Computed values

According to MACE-MPA-0 (machine-learned potential), PtNiZr2 (Pmc2_1) has an energy of formation of -0.75 eV per atom.

At the HSE06 level, orthorhombic SnAg3 (under biaxial strain of +2% in the (100) plane) shows a volume of 19.5 Å³ per atom. Measurements on unstrained SnAg3 (Pmmn) find a volume of 18.49 Å³/atom (diffraction).

According to rev-vdW-DF2, 1T'-TaTe2 has a volume of 26.4 Å³ per atom. As measured, it has a volume of 26.32 Å³/atom (diffraction).

According to r2SCAN, NiFr2H4 (I4/mmm) (keeping the Fr2PtH4 lattice) has an elastic constant C33 of 23.23 GPa, an elastic constant C44 of 4.55 GPa, a Poisson's ratio (Hill average) of 0.300, a longitudinal speed of sound in a polycrystal of 1.856 km/s, a transverse speed of sound in a polycrystal of 0.992 km/s and an elastic Debye temperature of 112.0 K.

At the MACE-MPA-0 (machine-learned potential) level, ordered In0.2Ga0.8Sb (Cm) shows a volume of 31.0 Å³ per atom.

At the LDA level, Ag3CeSb2 (P-3m1) shows a net moment of 0.16 μB per atom.

According to r²SCAN+D3(BJ), OsO2F4 (P6_1) (under biaxial strain of +1.5% in the (0001) plane) has a strain normal to the (0001) plane of -0.484 %.

According to PET-OMAD-S (machine-learned potential), In2Al6N5As3 (P3m1) has an elastic constant C44 of 0.71 GPa and a Poisson's ratio (Hill average) of 0.436.

According to PET-OMat-S (machine-learned potential), ZnK2Cl2Br2 (I4/mmm) has an energy of formation of -1.61 eV per atom.

At the PET-OMat-S (machine-learned potential) level, In6P3AsSb2 (P3m1) (under uniaxial strain of +1% in the [0001] direction) shows an energy relative to the unstrained cell of 0.619 meV/atom and a uniaxial stress, positive in tension of 0.699 GPa.

At the BEEF-vdW level, CsBrF2 (P6_3/mmc) shows an energy of formation of -1.94 eV per atom.

According to HSE06, SnGe9Si2 (P-4m2) has a calculated smallest direct gap of 0.712 eV.